Computed values

Ti3VO8 (space group Immm); DFT (PBEsol); volume: 10 Å³ per atom
Sc₄RuAu₂Ga (space group R-3m, No. 166); r2SCAN+rVV10; volume: 18 Å³ per atom
Zr₈Ru₃Pd (space group P4/mmm, No. 123); HSE03; volume: 19 Å³ per atom
WTiSi₂C₄ (space group P3m1, No. 156), 40% unlike-species pairs, P3m1 ordering; DFT (PBEsol); volume: 12 Å³ per atom
C₆H₃I₃ (space group P2₁2₁2₁, No. 19), P = 6 GPa; r2SCAN+D3(BJ); volume: 14 Å³ per atom [experimental value: C6H3I3 (P212121) at ambient pressure: volume = 18.62 Å³/atom (161 K, diffraction)]
Cu3InSe6 (space group Cmmm); DFT (PBEsol); volume: 21 Å³ per atom
TiMo₂NiSi₄ (space group Pm, No. 6); SevenNet-l3i5 (machine-learned potential); volume: 14 Å³ per atom
ZrTiSnSe₆ (space group P3m1, No. 156); rev-vdW-DF2; volume: 24 Å³ per atom
NiAs-type PtSn; DFT (PBEsol); volume: 20 Å³ per atom [experimental value: volume = 19.91 Å³/atom (diffraction)]
monoclinic ScOF (space group P2₁/c, No. 14), +2% (001) biaxial strain; DFT (PBEsol); volume: 12 Å³ per atom [experimental value: unstrained ScOF (P21/c): volume = 11.46 Å³/atom (diffraction)]
W₄Ru₂CoCu (space group Amm2, No. 38), uniaxial strain ε = -1% along [001]; MACE-MPA-0 (machine-learned potential); volume: 14 Å³ per atom
TiNb₂Si₂ (space group P4/mbm, No. 127), -0.75% (001) biaxial strain; r2SCAN meta-GGA; volume: 15 Å³ per atom
B2 CoFe, +3% (110) biaxial strain; DFT-LDA; volume: 11 Å³ per atom [experimental value: unstrained CoFe (Pm-3m): volume = 11.66 Å³/atom (diffraction)]
Ba3CaRu2O9 (space group P-3m1); DFT-LDA; volume: 13 Å³ per atom [experimental value: Ba3CaRu2O9 (P63/mmc): volume = 14.64 Å³/atom (diffraction)]
Cu₂Ge (space group Fm-3m, No. 225); rMS-RPBEl; volume: 15 Å³ per atom
CoNi₃Pt₄ (space group I4/mmm, No. 139); DFT (PBEsol); volume: 13 Å³ per atom
L12 Pt₃Ag (space group Pm-3m, No. 221), uniaxial strain ε = +0.5% along [110]; r2SCAN meta-GGA; volume: 16 Å³ per atom [experimental value: unstrained Pt3Ag (Pm-3m): volume = 14.83 Å³/atom (diffraction)]
3R-NbS2 (space group R3m), +2% uniaxial strain along [11-20]; r2SCAN+D3(BJ); volume: 20 Å³ per atom
W₅Al₂C₃ (space group R-3m, No. 166), P = 10 GPa; r2SCAN meta-GGA; volume: 12 Å³ per atom
ScS₄ (space group P4/mcc, No. 124); MACE-MPA-0 (machine-learned potential); volume: 21 Å³ per atom
monoclinic AgSbS₂ (space group C2/c, No. 15), space group Cc before optimization; DFT (PBEsol); volume: 22 Å³ per atom [experimental value: volume = 23.17 Å³/atom (diffraction)]
V₂MoAl (space group P4₂/mmc, No. 131), uniaxial strain ε = -1.5% along [110]; r2SCAN meta-GGA; volume: 14 Å³ per atom
CrRu₂ (space group C2/m, No. 12), -1.2% (001) biaxial strain; DFT (PBEsol); volume: 13 Å³ per atom
Sr₂TaNbN₂O₄ (space group P4cc, No. 103), P = 2.5 GPa; HSE06 hybrid DFT; volume: 13 Å³ per atom
Zn₄P₆N₁₂S (space group I-43m, No. 217), uniaxial strain ε = -1.5% along [111]; PET-OMAD-S+D3(BJ) (machine-learned potential); volume: 12 Å³ per atom
PtPdSi₂ (space group P2₁/m, No. 11); r2SCAN meta-GGA; volume: 15 Å³ per atom
Mg₂CoO₃ (space group Immm, No. 71); DFT (PBEsol) (remark: not the ground state); volume: 9 Å³ per atom
AlGaTe₂ (space group P4/nmm, No. 129), -1.5% (001) biaxial strain; DFT (PBEsol); volume: 24 Å³ per atom
Ta₂V₂Cr₇FeMo₄ (space group I-42m, No. 121); DFT (PBEsol); volume: 13 Å³ per atom
Ru₇Ni₃ (space group C2/m, No. 12); DFT (PBEsol); volume: 13 Å³ per atom
Ag₂In₂STe₃ (space group C2, No. 5), P = 1.5 GPa; DFT (PBEsol); volume: 30 Å³ per atom
Ti5CrMn6 (space group Immm), at 7.5 GPa; r2SCAN meta-GGA; volume: 12 Å³ per atom